PBE0@PBE gives a 2D slab of MoS$_2$ (molybdenum disulfide) an ionization potential of 6.4 eV.

PBEsol gives fluorite-type cobalt disilicide [Fm$\bar{3}$m] (2 GPa) a density of states within about 0.2 eV of the Fermi energy of 0.339 states/eV per atom and an avg. Fermi velocity v$_F$ of 7.513 10⁵ m/s.

GLLB-SC gives Ba3SeTe2 [P3m1] (P3m1 order with 31% unlike pairs) a direction-averaged hole mass m$_h$ (harmonic mean) of 0.799 m_0.

revPBE gives rhombohedral Zn$_2$HfPbO$_6$ [R3] (remark: doubtful: it includes the strain energy of another functional's geometry) a formation energy from the elements of -1.7 eV per atom.

SevenNet-l3i5 (machine-learned potential) predicts that orthorhombic RuCo$_3$NiSi$_{10}$ [Imm2] (+2% isotropic strain within the (001) plane) (remark: doubtful: it relaxed to a cell whose proportions differ from the given one's by over 8%) has an atomic volume of 13 Å³/atom.

LDA (VWN) predicts that S4VW [P-6m2] has a magnetic moment of 0.0 μ_B/atom.

PBEsol predicts that rhombohedral MgZn$_5$O$_6$ [R3] has a lattice parameter a of 5.616 Å, a unit-cell edge length c of 15.63 Å, a density of 5.219 g/cm³, an avg. NN distance r$_{NN}$ of 1.971 Å, a minimum first-shell distance around Mg of 1.966 Å and a distance from magnesium to the furthest atom in its first coordination sphere of 1.973 Å.

SevenNet-0 (machine-learned potential) gives monoclinic ordered Ge$_{0.625}$Si$_{0.375}$ [Cm] (uniaxially strained by -3% along [010]) an elastic strain energy of 4.843 meV/atom and a longitudinal stress in uniaxial tension (+) or compression (−) of -2.300 GPa.

r2SCAN predicts that tetragonal WTa$_2$ [I4/mmm] (cell parameters taken from WMo$_2$) has a density of states within about 0.2 eV of the Fermi energy of 0.823 states/eV per atom and an avg. Fermi velocity v$_F$ of 6.054 10⁵ m/s.

PBE gives orthorhombic Zr$_3$WRu$_2$Si$_3$ [Amm2] a density of states within about 0.2 eV of the Fermi energy of 0.390 states/eV per atom.

GW (G₀W₀@PBE) predicts that Al3GaP4 [Cm] (+3.6% uniaxial strain along [010]) has a calculated E$_{gap}$ of 2.0 eV.

PBEsol gives rock-salt silver fluoride [Fm$\bar{3}$m] (remark: doubtful) a density of states within about 0.2 eV of the Fermi energy of 0.222 states/eV per atom.

MACE-MPA-0 (machine-learned potential) predicts that tetragonal MoCoSi$_2$ [P4/mmm] has an elastic tensor component C$_{11}$ of 156.1 GPa, an elastic tensor component C$_{12}$ of 182.1 GPa, an elastic tensor component C$_{13}$ of 196.2 GPa, an elastic tensor component C$_{33}$ of 450.7 GPa and an elastic tensor component C$_{44}$ of 67.17 GPa.

LDA predicts that trigonal MnFePd [P3m1] has a density of 10.51 g/cm³, an avg. NN distance r$_{NN}$ of 2.380 Å, a lattice parameter a of 2.534 Å, a unit-cell edge length c of 6.171 Å and a mean bond length between the Pd site and its 12 nearest neighbours of 2.586 Å.

r2SCAN predicts that WMoO6 [P4/nmm] (at 2.5 GPa) has a relative change in volume ΔV/V$_0$ of -1.794 %.

GFN1-xTB (tight binding) predicts that trigonal Nb$_2$W$_2$SSe$_7$ [P3m1] has a density of states within about 0.4 eV of the Fermi energy of 0.568 states/eV per atom.

r2SCAN+D4 gives rhombohedral GaAl$_4$P$_4$As [R3m] (8 GPa) a frequency of the lowest Γ-point optical mode (negative values denote imaginary frequencies) of 56.93 cm⁻¹, a direction-averaged optical dielectric constant of 7.776, a static refractive index n(0) averaged over directions of 2.788 and a Δn (n$_e$ − n$_o$) of -0.004.

MACE-MPA-0 (machine-learned potential) predicts that TiCo2Al [P4/mmm] (remark: without LO-TO splitting) has a maximum zone-center phonon frequency (no LO-TO splitting) of 367 cm⁻¹.

RPBE gives beta-Si3N4 [P63/m] (at 10 GPa) an atomic volume of 10 Å³/atom. In experiments on Si3N4 (P63/m) at ambient pressure, the volume is 10.39 Å³/atom (200 K, diffraction).

LDA predicts that Sc2In2YAlN6 [Cm] (remark: doubtful) has a direction-averaged hole mass m$_h$ (harmonic mean) of 2.691 m_0.

PBE gives MgCdSn2O6 [R3] (at 16 GPa) a direction-averaged hole mass m$_h$ (harmonic mean) of 2.229 m_0.

PBEsol predicts that Sr2BiTaO6 [Amm2] (+1% biaxial strain in the (010) plane) has an atomic volume of 17 Å³/atom.

PBE+D3 predicts that GaIn2 [I4/mmm] has an atomic volume of 24 Å³/atom.

PBE0@PBE predicts that tetragonal RbAgO [I4/mmm] (ε$_{biax}$ = -1.5% in the (100) plane, all other strains zero) has a calculated minimum direct band gap of 3.721 eV.

RPBE predicts that hexagonal HfRuN$_2$ [P$\bar{6}$m2] has a calculated E$_{gap}$ of 0.0 eV.

PBE gives a 2D slab of BiSbI$_6$ (uniaxial Δa/a$_0$ = +1%, with a the shortest lattice vector) an avg. NN distance r$_{NN}$ of 3.069 Å, a distance between the outermost atomic planes of 3.610 Å, a minimum first-shell distance around I of 3.060 Å, a distance from iodine to the furthest atom in its first coordination sphere of 3.122 Å and a transverse in-plane strain ε$_{trans}$ of -0.330 %.

r2SCAN predicts that a 2D slab of CdF$_2$ (cadmium fluoride) (isotropic in-plane strain of +1%) has a CBM depth below vacuum of 4.5 eV.

r2SCAN gives cubic GeFe$_2$O$_4$ [Fd$\bar{3}$m] (6 GPa) an atomic volume of 10 Å³/atom. In the lab, GeFe2O4 (Fd-3m) at ambient pressure shows a volume of 10.63 Å³/atom (diffraction).

HSE06 predicts that rhombohedral ScBiAl$_2$O$_6$ [R32] has a calculated E$_{gap}$ of 3.6 eV.

r2SCAN gives Mg2HfSiO6 [R3] a calculated E$_{gap}$ of 5.5 eV.

PBEsol gives tetragonal Cs$_2$CuAsBr$_6$ [P4/mmm] (1.5 GPa) an atomic volume of 28 Å³/atom.

GW (G₀W₀@PBE) gives tetragonal GeS$_2$ (germanium disulfide) [P4$_2$/nmc] (-3% isotropic strain within the (001) plane) a calculated minimum direct band gap of 2.716 eV.